Computed values

Crystal; Space group; System; Theory; Result; expt.
rhombohedral Mg₂Cu₃Zn; #166; substitutional Cd on the Zn site, 1 of 4 replaced; DFT (PBE); "cell length a 5.073 Å; lattice parameter c 12.41 Å; mean distance between the dopant and its 6 nearest neighbours 2.618 Å; per-atom volume change ΔV/V0 2.415 %"; -
trigonal ordered MoS₀.₅Se₁.₅; #156; substitutional W on the Mo site (next to 6 Se), 1 of 8 replaced; PBE+D3(BJ); "cell length a 3.243 Å; lattice parameter c 12.55 Å; mean distance between the dopant and its 6 nearest neighbours 2.523 Å; per-atom volume change ΔV/V0 0.094 %"; -
tetragonal TiGeSb; #129; -; DFT (PBEsol); "cell length a 3.674 Å; lattice parameter c 8.138 Å; theoretical density 7.326 g cm⁻³; average nearest-neighbour interatomic distance 2.717 Å; smallest interatomic separation 2.598 Å"; a = 3.702, c = 8.214 Å (single crystal, 295 K, single-crystal X-ray diffraction)
trigonal InGa₃Te₂Se₂; #156; substitutional Si on the In site, 1 of 4 replaced; r²SCAN+D3(BJ); "cell length a 3.980 Å; lattice parameter c 16.51 Å; mean distance between the dopant and its 4 nearest neighbours 2.383 Å; per-atom volume change ΔV/V0 -1.259 %"; -
trigonal ordered W₀.₅Mo₀.₅Se₂; #164; -; rev-vdW-DF2; "cell length a 3.303 Å; lattice parameter c 26.13 Å"; -
PtO; P42/mmc; -; DFT (r2SCAN); "cell length a 3.128 Å; lattice parameter c 5.299 Å"; a = 3.04, c = 5.34 Å (tetragonal)
TiPtSi; I-4m2; Ta substituting for Ti, under -0.8% of biaxial strain in the (001) plane (on the ordered crystal's own axes), 6.25% Ta; DFT (PBE); "cell length a 4.138 Å; lattice parameter c 5.966 Å; mean distance between the dopant and its 4 nearest neighbours 2.561 Å; per-atom volume change ΔV/V0 0.253 %"; -
monoclinic ordered Ge₀.₅Si₀.₅O₂; #14; -; DFT (PBE); "cell length a 5.171 Å; b lattice parameter 4.372 Å; lattice parameter c 5.170 Å; theoretical density 5.137 g cm⁻³; average nearest-neighbour interatomic distance 1.797 Å; conventional unit cell angle β 114.3 °"; -